Crystal, Symmetry, experimental value, Method, Calculated band gap [eV]
tetragonal ScKTe₄, "P4/nbm, tetragonal", -, r2SCAN meta-GGA, 0.1
Sr2PCl, I41/amd, -, HSE06 hybrid DFT, 1.9
orthorhombic bismuth tungsten oxide, "Aea2, orthorhombic", -, HSE06 hybrid DFT, 3.3
NaYS2, R-3m, "NaYS2 (R-3m): band gap = 4.01 eV (doped, band edge in photoluminescence excitation)", HSE06 hybrid DFT, 3.3